According to PET-OMat-S (machine-learned potential), RbKZn2P2 (space group P-3m1) (remark: without LO-TO splitting) has a highest optical phonon frequency at Γ of 301 cm^-1.

At the PET-MAD-S 1.6 (machine-learned potential) level, ordered Cs<sub>0.5</sub>Rb<sub>0.5</sub>CdSb (space group P4mm) shows an atomic volume of 35.7 Å3/atom.

According to DFT-PBEsol, α-zirconium monosilicide (space group Pnma) has a density of states within about 0.2 eV of the Fermi energy of 0.260 states/eV per atom.

At the DFT-PBEsol level, Cs<sub>2</sub>NaIrCl<sub>6</sub> (space group P-3m1) shows a lowest zone-center optical phonon frequency (negative if imaginary) of 46.23 cm^-1, an average high-frequency dielectric constant of 2.953, a mean long-wavelength refractive index of 1.718 and a birefringence n<sub>∥</sub> − n<sub>⊥</sub> relative to the optic axis of -0.059.

At the hybrid DFT (HSE06) level, PbCdSe<sub>2</sub> (space group R3m) shows a calculated minimum direct band gap of 1.992 eV.

At the DFT (LDA) level, SiS<sub>2</sub> (silicon disulfide) (space group P3<sub>2</sub>21) (at a pressure of 3 GPa) (remark: without LO-TO splitting) shows a highest optical phonon frequency at Γ of 553 cm^-1. In experiments on SiS2 (bulk chain structure of edge-sharing tetrahedra, Ibam) at ambient pressure, the highest zone-centre phonon is 630 cm⁻¹ (Raman).

At the DFT (r2SCAN) level, ordered NiS<sub>0.5</sub>Te<sub>0.5</sub> (space group P-4m2) shows an atomic volume of 18.5 Å3/atom.

At the LAK level, TaB2 (space group I41/amd) shows an atomic volume of 9.3 Å3/atom. In the lab, TaB2 (P6/mmm) shows a volume of 8.81 Å³/atom (diffraction).

At the PET-OMat-S (machine-learned potential) level, AlP (aluminum phosphide) (space group P4<sub>2</sub>/mnm) shows an atomic volume of 21.9 Å3/atom.

At the HISS+SOC level, Ge<sub>3</sub>S<sub>4</sub>Se<sub>2</sub> (space group P3m1) shows a calculated minimum direct band gap of 1.499 eV.

At the CHGNet 0.3.0 (machine-learned potential) level, ordered Cd<sub>0.25</sub>Zn<sub>0.75</sub>Se (space group P-4m2) (+1.5% equibiaxial strain in (110), other strain components zero) (remark: without LO-TO splitting) shows a highest optical phonon frequency at Γ of 181 cm^-1.

According to DFT (r2SCAN), SrAg2Ga (space group R-3m) (-0.8% uniaxial strain along [1-100]) has a lowest zone-center optical phonon frequency (negative if imaginary) of 43.63 cm^-1.